Calculated properties

Ca₃S₂BrCl [Cm] was studied in r2SCAN, where its calculated smallest valence-to-conduction band gap at the same k-point equals 3.764 eV. ceria (CeO₂) (biaxially strained by +1% in the (111) plane) was studied in PBEsol, where its calculated smallest valence-to-conduction band gap at the same k-point equals 2.025 eV. Experiment gives unstrained CeO2 (cubic fluorite, Fm-3m) a smallest direct gap of 3.27 eV (powder, UV-vis absorption). Within vdW-DF-C09, LaNaOSe [P4/nmm] is found to have a calculated smallest valence-to-conduction band gap at the same k-point of 2.769 eV. Within OFR2, RbGeP [R3m] is found to have a calculated smallest valence-to-conduction band gap at the same k-point of 0.949 eV. Within RS-DDH, zinc-blende CdTe [F4̄3m] (ε_[110] = +1.5%, uniaxial) is found to have a calculated smallest valence-to-conduction band gap at the same k-point of 1.420 eV. Measurements on unstrained CdTe (F-43m) find a band gap of 1.45 eV (bulk). WO3 [Pbcn] (at 9 GPa) was studied in PBEsol, where its calculated smallest valence-to-conduction band gap at the same k-point equals 1.611 eV. When WO3 (P21/c) at ambient pressure is measured, the smallest direct gap is 3.5 eV (direct optical gap, photoelectrochemical). InAl₄P₃As₂ [I4̄m2] was studied in DD-RSH-CAM, where its calculated smallest valence-to-conduction band gap at the same k-point equals 2.014 eV. BaMgB₂O₅ [C2] was studied in HSE06, where its calculated smallest valence-to-conduction band gap at the same k-point equals 6.522 eV. Sc₅Al₃N₈ [Pmmm] was studied in mBJ, where its calculated smallest valence-to-conduction band gap at the same k-point equals 1.410 eV. coesite (SiO₂) [C2/c] (biaxially strained by +1% in the (010) plane) was studied in B3LYP, where its calculated smallest valence-to-conduction band gap at the same k-point equals 8.117 eV. In experiments on unstrained SiO2 (P42/mnm), the optical gap is 8.75 eV (single crystal, 290 K, optical absorption threshold). Within r2SCAN+D3(BJ), GeS₂ [Pna2₁] (at the lattice parameters of SiS₂) is found to have a calculated smallest valence-to-conduction band gap at the same k-point of 2.813 eV. Within SCAN, In2GaAlO6 [P-6m2] (at 10 GPa) is found to have a calculated smallest valence-to-conduction band gap at the same k-point of 3.089 eV. Within HSE06, monoclinic Cu2SiS3 [Cc] (+1.5% biaxial strain in the (001) plane) is found to have a calculated smallest valence-to-conduction band gap at the same k-point of 2.449 eV. Experiment gives unstrained Cu2SiS3 (Cc) a band gap of 2.56 eV (powder). Within HSE06, wolframite-type GaTaO4 [P2/c] is found to have a calculated smallest valence-to-conduction band gap at the same k-point of 5.348 eV. Ga2Al3P2Sb3 [R3m] (at 1.5 GPa) was studied in PBEsol, where its calculated smallest valence-to-conduction band gap at the same k-point equals 0.386 eV. Within GW (G0W0@HSE06), SrTiSi₂O₇ [Cmcm] (ε_[001] = +0.75%, uniaxial) is found to have a calculated smallest valence-to-conduction band gap at the same k-point of 7.457 eV. CsScS₂ [P6₃/mmc] was studied in HISS, where its calculated smallest valence-to-conduction band gap at the same k-point equals 4.080 eV. Within HSE06, MgPbP2 [I-42d] (on the lattice of MgGeP2) is found to have a calculated smallest valence-to-conduction band gap at the same k-point of 1.729 eV. Ge2Y2S5 [P-3m1] (on the lattice of Ge2Bi2S5) was studied in DD-r2SCANH, where its calculated smallest valence-to-conduction band gap at the same k-point equals 1.581 eV. B₄P₂AsSb [Amm2] (at a pressure of 7.5 GPa) was studied in HSE06, where its calculated smallest valence-to-conduction band gap at the same k-point equals 1.368 eV. BeZn₃S₄ [P4̄3m] was studied in HISS, where its calculated smallest valence-to-conduction band gap at the same k-point equals 4.593 eV. Within r2SCAN0, W₄S₅Se₃ [Pm] (remark: doubtful) is found to have a calculated smallest valence-to-conduction band gap at the same k-point of 0.976 eV. In₂Al₃N₅ [R3m] (at a pressure of 5 GPa) was studied in HSE06, where its calculated smallest valence-to-conduction band gap at the same k-point equals 2.178 eV. Within AM05, BaCa₃Se₄ [P4/mmm] (at a pressure of 2 GPa) is found to have a calculated smallest valence-to-conduction band gap at the same k-point of 1.972 eV.